{"compound": "Zn3Ga2RuLu3", "space_group": "P-62m", "method": "PET-OMat-S (machine-learned potential)", "remark": "without LO-TO splitting", "maximum zone-center phonon frequency (no LO-TO splitting) [cm^-1]": 189}
{"compound": "Sn2PtSe6", "space_group": "C2/m", "system": "-2% biaxial strain in the (001) plane", "method": "r2SCAN+rVV10", "maximum distance from Sn to its first-shell neighbors [Å]": 2.712, "strain perpendicular to the (001) plane [%]": 1.778}
{"compound": "IrMgCsCl6", "space_group": "P312", "method": "PBEsol", "remark": "doubtful", "electron effective mass [m_e]": 4.07}
{"compound": "Cd3PbSeTe3", "space_group": "Pmm2", "method": "HSE06", "electron effective mass [m_e]": 0.27}
{"compound": "C10H6Se2", "space_group": "P-1", "system": "+2% biaxial strain in the (001) plane", "measured": "unstrained C10H6Se2 (P-1): volume 12.25 Å³/atom (298 K, diffraction)", "method": "rVV10", "mean atomic volume [A^3/atom]": 12.0}
{"compound": "Hg3CdS4", "space_group": "Pmm2", "method": "PBEsol", "total energy with respect to the I-42m-ordered phase [meV atom⁻¹]": -0.391}
{"compound": "InCdLiSe3", "space_group": "Cm", "system": "(010) biaxial strain, ε = +3%", "method": "TASK", "electron effective mass [m_e]": 0.26}
{"compound": "Al6ScBP8", "space_group": "P3m1", "method": "HISS+SOC", "calculated direct band gap [eV]": 1.834}
{"compound": "Ru4Ni5", "space_group": "I4/mmm", "method": "SevenNet-l3i5 (machine-learned potential)", "Voigt–Reuss–Hill shear modulus [GPa]": 69.90, "polycrystalline Young's modulus (Hill) [GPa]": 188.2, "C11 [GPa]": 347.1, "C12 [GPa]": 93.86, "C13 [GPa]": 174.4, "C33 [GPa]": 257.1}
{"compound": "Rb2O (rubidium oxide)", "space_group": "I41/amd", "measured": "Rb2O (Fm-3m): formation enthalpy -339 kJ/mol, or -1.171 eV/atom (298 K)", "method": "r²SCAN", "enthalpy of formation [eV/atom]": -0.89}
{"compound": "AlCuSSe", "space_group": "I212121", "system": "(010) biaxial strain, ε = +1%", "method": "HSE06", "mean atomic volume [A^3/atom]": 20.3}
{"compound": "Al6CrZr", "space_group": "P4/mmm", "method": "PBEsol", "mean atomic volume [A^3/atom]": 15.7}